Calculated properties

monoclinic AsNaS2 [C2/c] / PET-MAD-S 1.6 (machine-learned potential) / volume: 22.7 Å3/atom; vs expt.: AsNaS2 (P21/c): volume 23.00 Å³/atom (diffraction)
rhombohedral AgAuCuLa [R3m] / PBEsol / density of electronic states g(E) within roughly 0.2 eV on either side of the Fermi level: 0.592 states/eV per atom / average Fermi velocity: 4.836 10⁵ m/s / Voigt–Reuss–Hill shear modulus: 23.87 GPa / E_VRH: 65.51 GPa / elastic tensor component C11: 135.1 GPa / elastic tensor component C12: 82.80 GPa
trigonal CdCrF6In [P312], lattice fixed to that of MoCdInF6 / MS-PBEl / highest spin moment of any atom: 2.871 Bohr magnetons
CaCdLaAg [P4mm] / PBEsol / calculated band gap Eg: 0.00 eV
tetragonal HfTi [P4/mmm] / PBEsol+SOC / density of electronic states g(E) within roughly 0.2 eV on either side of the Fermi level: 1.815 states/eV per atom
hexagonal Ag5Rb [P6/mmm] / PBEsol (remark: without LO-TO splitting) / highest optical phonon frequency at Γ: 185 1/cm
tetragonal barium aluminum niobate [P4/mmm] / HSE06 / D_calc: 6.396 g cm⁻³ / mean NN distance: 2.123 Å / a: 3.992 Å / unit-cell edge length c: 7.990 Å / mean bond length between the Ba site and its 11 nearest neighbours: 2.817 Å
Ba2ZrTiN4 [P4mm], +2.4% biaxial strain in the (001) plane, other dimensions held / MACE-MPA-0 (machine-learned potential) (remark: without LO-TO splitting) / highest optical phonon frequency at Γ: 729 1/cm
monoclinic Li2Sc2Se3Te [C2] / PBEsol / elastic Debye temperature θD: 156.1 K
orthorhombic PtRb2Se2 [Immm], under biaxial strain of +2.4% in the (100) plane / PBEsol / εs: 10.5
InGeGaTe3 [P3m1] / vdW-DF3-opt1 / density of electronic states g(E) within roughly 0.2 eV on either side of the Fermi level: 0.423 states/eV per atom
Ga2AlBN4 [P-42m] / LDA / calculated minimum direct band gap: 2.942 eV
tetragonal CrNi8V [P4/m], under biaxial strain of +1.2% in the (001) plane / r²SCAN / calculated band gap Eg: 0.00 eV
coesite (silica) [C2/c], +2.4% equibiaxial strain in (100), other strain components zero / PBEsol / energy relative to the unstrained structure: 9.186 meV atom⁻¹ / average in-plane normal stress (+ tensile, − compressive): 5.347 GPa
hexagonal lead telluride [P6_3/mmc] / OFR2 / volume: 34.1 Å3/atom; vs expt.: PbTe (Fm-3m): volume 33.73 Å³/atom (diffraction)
orthorhombic AsNNbTa [Pmm2] / PBEsol+DMFT / long-time d-shell moment in the paramagnet (maximum over sites): 0.048 Bohr magnetons / maximum instantaneous local moment of a d shell: 1.718 Bohr magnetons / mass enhancement factor: 1.048
monoclinic Nb4W5 [C2/m] / PBEsol (remark: without LO-TO splitting) / highest optical phonon frequency at Γ: 261 1/cm
tetragonal Cu6NiPt [P4/mmm] / EAM (force field) / volume: 11.6 Å3/atom
BaHBrCl [Pm] / HISS+SOC / min. optical phonon freq. at Γ (imag. as negative): 47.32 1/cm
Li2BiSbO4 [P2/m] / PBEsol (remark: doubtful) / average electronic part of the relative permittivity: 6.585 / direction-averaged n(0): 2.566
tetragonal Au4La [I4/mmm] / PBEsol / density of electronic states g(E) within roughly 0.4 eV on either side of the Fermi level: 0.380 states/eV per atom / Voigt–Reuss–Hill shear modulus: 19.38 GPa / E_VRH: 55.05 GPa / elastic tensor component C11: 158.8 GPa / elastic tensor component C12: 112.7 GPa / elastic tensor component C13: 86.81 GPa
tetragonal BaFGeSc [P4/nmm], lattice fixed to that of BaAlGeF / revTPSS / calculated band gap Eg: 0.00 eV
monoclinic ZnC4H4S4 [C2] / r²SCAN / calculated band gap Eg: 2.55 eV
Hg4SSeTe2 [Amm2] / LDA / volume: 29.9 Å3/atom